Experimentally, Sr2RuO4 (I4/mmm) has a shear modulus of 66.8 GPa (a Voigt average, at room temperature, from the elastic constants, on a single crystal), a C11 of 235 GPa (single crystal, 4 K, pulse-echo ultrasound), a C12 of 128 GPa (single crystal, 4 K, pulse-echo ultrasound) and a C13 of 85 GPa (tetragonal layered perovskite, single crystal, 4 K, resonant ultrasound spectroscopy). When layered perovskite Sr2RuO4 (space group I4/mmm) is calculated with BLYP, the effective isotropic shear modulus μ is 62.2 GPa, the tensile modulus (isotropic) is 160 GPa, the Poisson's ratio of a randomly oriented polycrystal is 0.284, the elastic stiffness constant C$_{11}$ is 223 GPa, the elastic stiffness constant C$_{12}$ is 81.9 GPa and the elastic stiffness constant C$_{13}$ is 73.8 GPa.
Experimentally, YbFe2O4 (R-3m) has a = 3.455 Å (YbFe2O4 type, single crystal, X-ray diffraction). We ran PBE+D3 on YbFe$_{2}$O$_{4}$ (space group R-3m) (remark: D3 may have made this false) and found that its cell parameter a is 3.422 Å and its lattice parameter c is 25.365 Å.
When BaY$_{2}$ZnO$_{5}$ (space group Pnma) is calculated with LDA, the formation energy per atom is -3.2 eV atom⁻¹.
We ran rVV10 on Tl$_{2}$CdSnSe$_{4}$ (space group I-42m) and found that its mean atomic volume is 29 A^3/atom.
When Ti$_{2}$AlN MAX phase is calculated with BEEF-vdW, the formation energy per atom is -1.1 eV atom⁻¹.
When NbFeSb (niobium iron antimonide) (space group F-43m) is calculated with vdW-DF-cx, the mean atomic volume is 17 A^3/atom.
In experiments on YNiC2 (Amm2), a = 3.573, b = 4.508, c = 6.035 Å (orthorhombic CeNiC2-type, Amm2 setting, powder XRD, on the paper's own axes). We ran BEEF-vdW on YNiC$_{2}$ (space group Amm2) and found that its cell parameter a is 3.602 Å, its cell parameter along the b axis is 4.527 Å and its lattice parameter c is 6.053 Å.
Measurements on Cd3As2 (I41/acd) find a formation enthalpy of -38.1 kJ/mol (tetragonal, 298 K). When alpha-cadmium arsenide (space group I4$_{1}$/acd) is calculated with revTPSS, the formation energy per atom is 0.0 eV atom⁻¹.